HSE12s run on BaTeSe2 (P4mm) finished: cell volume per atom = 31.6 Å3/atom
r2SCAN run on HfIn2Pt2 (C2/m) finished: cell volume per atom = 20.1 Å3/atom
HSE06 run on alpha-MoB2 (P6/mmm) finished: cell volume per atom = 8.6 Å3/atom [observed: volume = 8.14 Å³/atom (diffraction)]
HSE12s run on wurtzite MgTe, biaxially strained by +1.5% in the (0001) plane finished: cell volume per atom = 34.1 Å3/atom [observed: unstrained MgTe (P63mc): volume = 32.42 Å³/atom (diffraction)]
SevenNet-0 (machine-learned potential) run on ordered Sr2.5Ca0.5Ag2Zn (C2/m), pressurized to 4 GPa finished: cell volume per atom = 26.6 Å3/atom
r2SCAN run on BaAgGa3 (I4mm), biaxially strained by +1.6% in the (001) plane finished: cell volume per atom = 23.4 Å3/atom
vdW-DF3-opt1 run on Si3Te4 (R-3m) finished: cell volume per atom = 25.5 Å3/atom
PBEsol run on ordered Sr0.5Ca0.5PdO3 (Amm2) finished: cell volume per atom = 11.6 Å3/atom
HISS run on D03 Fe3Ga finished: cell volume per atom = 12.8 Å3/atom [observed: Fe3Ga (Pm-3m): volume = 12.67 Å³/atom (diffraction)]
r2SCAN run on Be3ZnSe3Te (Pm) finished: cell volume per atom = 19.9 Å3/atom
PBEsol run on TaVCu6Zn4 (I4/mmm) finished: cell volume per atom = 12.6 Å3/atom
PET-OMAD-S (machine-learned potential) run on KAuO2 (Cmcm), biaxially strained by -1.5% in the (001) plane finished: cell volume per atom = 18.6 Å3/atom [observed: unstrained KAuO2 (Pmmm): volume = 15.75 Å³/atom (diffraction)]
PBEsol+SOC run on Pb2GeTe2F2 (P-4m2) finished: cell volume per atom = 25.0 Å3/atom
PBEsol run on L12 Ni3Pd (Pm-3m) finished: cell volume per atom = 11.5 Å3/atom
PBEsol run on AgAlSnS4 (I-4), +1.6% biaxial strain in the (001) plane finished: cell volume per atom = 23.5 Å3/atom
PBEsol run on In2B2P3As (P-4m2) finished: cell volume per atom = 18.0 Å3/atom
HSE06 run on SrIrZn2 (R3m), biaxially strained by -4.5% in the (0001) plane finished: cell volume per atom = 21.2 Å3/atom
r2SCAN+SOC run on TiRu2IrAl2 (Cmmm) finished: cell volume per atom = 13.7 Å3/atom
PET-OMAD-S (machine-learned potential) run on YPtSb (F-43m), -2.25% uniaxial strain along [111] finished: cell volume per atom = 23.0 Å3/atom [observed: unstrained YPtSb (F-43m): volume = 23.05 Å³/atom (diffraction)]
rev-vdW-DF2 run on B2 RhAl (Pm-3m), biaxially strained by -2% in the (110) plane finished: cell volume per atom = 13.1 Å3/atom
PBEsol run on Pb3Sn3S4Se2 (P3m1), [0001] axis strained uniaxially by -1% finished: cell volume per atom = 25.4 Å3/atom
r2SCAN+rVV10 run on fluorite-type SnO2 (Fm-3m) finished: cell volume per atom = 10.8 Å3/atom [observed: SnO2 (P42/mnm): volume = 11.92 Å³/atom (diffraction)]
r2SCAN+SOC run on Hf2CSn (R-3m) finished: cell volume per atom = 17.5 Å3/atom
mBEEF run on Rh3Cd (P63/mmc) finished: cell volume per atom = 14.9 Å3/atom